- Cd3SeTe2 (#164): GGA-PBE ΔHf -0.3 eV atom⁻¹
- Ba3HfTi2O9 (Cmm2): MACE-MPA-0 (machine-learned potential) (remark: without LO-TO splitting) highest optical phonon frequency at Γ 745 1/cm
- ordered AlTe0.5Se0.5 (#160): optB88-vdW elastic stiffness constant C33 44.10 GPa, elastic stiffness constant C44 13.80 GPa
- HfLaNaO6Sn (#216): GGA-PBE ΔHf -2.6 eV atom⁻¹
- hcp Rb (P63/mmc): GGA-PBE lowest optical-branch frequency at the BZ center (negative for an imaginary mode) 19.09 1/cm
- ordered SnS0.5Se0.5 (#166): PET-OMat-S (machine-learned potential) average volume per atom 26 Å3/atom
- GeSiO4 (Cmmm), -0.75% uniaxial strain along [100]: GGA-PBEsol (remark: without LO-TO splitting) highest optical phonon frequency at Γ 879 1/cm
- silicon carbide (#194), at 4 GPa: vdW-DF2 lowest optical-branch frequency at the BZ center (negative for an imaginary mode) 36.40 1/cm
- In6Nb4Si3Zn3 (#25): PET-OMat-S (machine-learned potential) ΔHf 0.0 eV atom⁻¹
- HgMn8Ta3 (#8): GGA-PBE calculated k-mesh bandgap (can be wider than the actual bandgap, values under 0.1 eV given as 0) 0.00 eV
- B20 cobalt monogermanide: r²SCAN magnetization M 0.5 μB/atom
- Cd2SeTe (P3m1), +1.5% biaxial strain in the (0001) plane: HSE06@PBE calculated band gap 0.9 eV
- IMgScSe2 (#119): GGA-PBEsol lowest optical-branch frequency at the BZ center (negative for an imaginary mode) 34.88 1/cm, mean high-frequency relative permittivity 5.926, orientationally averaged refractive index in the long-wavelength limit 2.434
- BaCaMg4Sb4 (P2/m): GGA-PBE (remark: doubtful: it includes the strain energy of another functional's geometry) ΔHf -0.7 eV atom⁻¹
- CdMnAsCl (R3m), +1% biaxial strain in the (10-10) plane: GGA-PBE (remark: not the ground state) average volume per atom 28 Å3/atom
- ordered Cd0.5Hg0.5S (#160): HSE06@PBE calculated band gap 1.0 eV
- rock salt potassium fluoride, +1.6% (001) biaxial strain: r²SCAN mass density 2.502 g/cc, nearest-neighbor distance averaged over all atoms 2.643 Å, distance from fluorine to the closest atom in its first coordination shell 2.643 Å, maximum distance from F to its first-shell neighbors 2.701 Å, strain perpendicular to the (001) plane -0.561 % [experiment: unstrained KF (NaCl type, Fm-3m): density = 2.48 g/cm³ (293 K)]
- Mg2Si (Fm-3m): PBE+D3(BJ) (remark: without LO-TO splitting) highest optical phonon frequency at Γ 296 1/cm [experiment: highest zone-centre phonon = 267 cm⁻¹ (at 300 K)]
- CdHg2SeTe2 (#156): GGA-PBEsol average volume per atom 33 Å3/atom
- Li2NPPb (#123), lattice fixed to that of Li2PbNAs: PBE+D3(BJ) density of states N(E) averaged over approximately EF ± 0.2 eV 0.520 states/eV per atom
- ordered W0.75Mo0.25S0.25Se1.75 (#156): PBE+D3(BJ) a 3.263 Å, unit cell dimension c 25.39 Å, mass density 8.739 g/cc, nearest-neighbor distance averaged over all atoms 2.513 Å
- ordered W0.75Mo0.25Se3 (#75), at 1 GPa: PBE+D3(BJ) calculated direct gap Eg,dir 0.302 eV
- NbO6Pb2Sb (#38): GGA-PBE (remark: doubtful) unit cell dimension c 7.624 Å
- Nb2MoSi6 (C222), -1.5% biaxial strain in the (001) plane: r²SCAN density of states N(E) averaged over approximately EF ± 0.2 eV 0.333 states/eV per atom, E_strained − E_unstrained 8.585 meV per atom, average in-plane stress (σxx + σyy)/2 (tensile > 0) -6.416 GPa